Simulation summary

## V₄WMo₅ in P4/mmm
r2SCAN results
bulk modulus B: 249 GPa

## TiNbZn₂ in P4/mmm
r2SCAN results
bulk modulus B: 134 GPa

## CoRuIr₂ in P4/mmm
r2SCAN results
bulk modulus B: 310 GPa

## Ba₂PtAu in P2₁/m
r2SCAN results
bulk modulus B: 40 GPa

## La3Mg2In in P4/mmm
r2SCAN results
bulk modulus B: 35 GPa

## TaRhIrGa in I-4m2
r2SCAN results
bulk modulus B: 260 GPa

## germanium(II) sulfide (GeS) in I4/m
r²SCAN+rVV10 results
bulk modulus B: 22 GPa
observed: GeS (alpha-SnS type, Pnma): bulk modulus = 40.7 GPa

## Sc8Ag2In in C2/m
r2SCAN results
bulk modulus B: 65 GPa

## TbMgSn in I4/mmm
r2SCAN results
bulk modulus B: 62 GPa

## MgPdAuSn in F-43m
r2SCAN results
bulk modulus B: 106 GPa

## rock-salt cerium monosulfide
r2SCAN results
bulk modulus B: 75 GPa
observed: bulk modulus = 82 GPa

## Nb₄InB₂As in P-6m2
r2SCAN results
bulk modulus B: 167 GPa